Computed values

Formula  Symmetry  System  Method  V/N [Å³ per atom]  lab value
trigonal SiGe  P3m1  -  PET-MAD-S 1.6 (machine-learned potential)  21.4  -
tetragonal ScAlN<sub>2</sub> (scandium aluminum nitride)  P4/mmm  +0.8% biaxial strain in the (100) plane  PBE+D2  10.2  -
WSiC2  R3m  -  optB88-vdW  11.8  -
trigonal Sn<sub>7</sub>Si (tin silicide)  P3m1  -  DFT-PBEsol  32.8  -
tetragonal Al₂YLuO₆  P4/mmm, #123  at p = 8 GPa  DFT-PBE  9.7  -
rhombohedral CuSbS<sub>2</sub> (copper antimony disulfide)  R3m  -  DFT (r2SCAN)  21.9  CuSbS2 (Pnma): volume 20.69 Å³/atom (diffraction)
monoclinic TiMoH (titanium molybdenum hydride)  Cm  -1% uniaxial strain along [001]  DFT-PBEsol  11.0  -
cubic S (sulfur)  Pm-3m  +1.5% uniaxial strain along [111]  PET-OMat-S (machine-learned potential)  17.3  unstrained S (Fddd): volume 25.52 Å³/atom (diffraction)
monoclinic SnGe<sub>5</sub> (tin germanide)  C2/m  -  DFT (LDA)  23.6  -
YFe3  R-3m  +0.75% uniaxial strain along [0001]  DFT-PBEsol  14.3  -
beta-SrSi2  I41/amd  +1.5% biaxial strain in the (001) plane  PET-OMAD-S (machine-learned potential)  22.6  unstrained SrSi2 (I41/amd): volume 22.63 Å³/atom (diffraction)
Pd5InAs  P4/mmm  +1.5% biaxial strain in the (001) plane  PET-MAD-S 1.6 (machine-learned potential)  16.3  -
monoclinic Cd<sub>2</sub>InVO<sub>6</sub> (cadmium indium vanadium oxide)  C2/m  -  DFT-PBEsol  11.6  -
monoclinic ZrPtS<sub>4</sub> (zirconium platinum sulfide)  C2/m  -  r²SCAN+rVV10  21.1  -
high-temperature hexagonal cesium copper trichloride  P6<sub>3</sub>/mmc  -  PET-OMat-S (machine-learned potential)  27.9  CsCuCl3 (P6122): volume 26.94 Å³/atom (diffraction)
trigonal In<sub>3</sub>GaAl<sub>2</sub>N<sub>6</sub> (indium gallium aluminum nitride)  P3m1  -  DFT-PBEsol  13.1  -